DFT results

holmium oxyfluoride (space group R-3m, No. 166) by PBEsol+SOC → largest on-site spin moment 3.739 μ_B, largest single-atom μ_orb (magnitude) 3.515 μ_B
IrLu6O12 (space group R-3, No. 148) by mBEEF → largest on-site spin moment 1.592 μ_B
RuSr3NaO6 (space group R-3c, No. 167), point defect V_Na×, 44-atom cell by r²SCAN (remark: not the ground state) → largest on-site spin moment 1.723 μ_B
Ni6Co3Mn (space group P21/m, No. 11) by HSE → largest on-site spin moment 3.914 μ_B
manganese metagermanate (space group C2/c, No. 15) by EV93 (remark: not the ground state) → largest on-site spin moment 4.531 μ_B [observed: ordered moment = 4.29 μB (for Mn, 4 K, neutron powder diffraction)]
V3PO7, (11-20) slab, about 8 Å thick (on the ordered crystal's own axes) by HSE → largest on-site spin moment 1.635 μ_B
RbCl2 (space group I4/mmm, No. 139), point defect Rb_i×, 30-atom cell by r²SCAN (remark: doubtful: this method may have relaxed the cell to another structure than the given one) → largest on-site spin moment 0.381 μ_B
CoCsF3(11-20) (space group P63/mmc, No. 194), 9.3 Å film by r²SCAN → largest on-site spin moment 2.678 μ_B
MnScCsBr6(11-20) (space group P312, No. 149), 10.2 Å film by r2SCAN+rVV10 → largest on-site spin moment 4.609 μ_B
CrLiSe2(11-20) (space group R-3m, No. 166), 14.6 Å film by r2SCAN+rVV10 → largest on-site spin moment 3.103 μ_B
double perovskite DyBa2SbO6 by r2SCAN+SOC → largest on-site spin moment 4.775 μ_B, largest single-atom μ_orb (magnitude) 1.140 μ_B
La2NiCuO6 (space group R-3), (11-20) surface, 5.4 Å film by HSE → largest on-site spin moment 0.941 μ_B
K2NaCrH6 (space group Fm-3m), (110) surface, 5.7 Å film by HSE → largest on-site spin moment 3.020 μ_B
ZrCu2F8(101) (space group I422, No. 97), 14.1 Å film by HISS → largest on-site spin moment 0.861 μ_B
CoBaTe2O8(100) (space group C2/m, No. 12), 8.5 Å film by r²SCAN → largest on-site spin moment 1.921 μ_B
CrInCs2I6 (space group Fm-3m, No. 225) by GGA-PBEsol (remark: not the ground state) → largest on-site spin moment 3.069 μ_B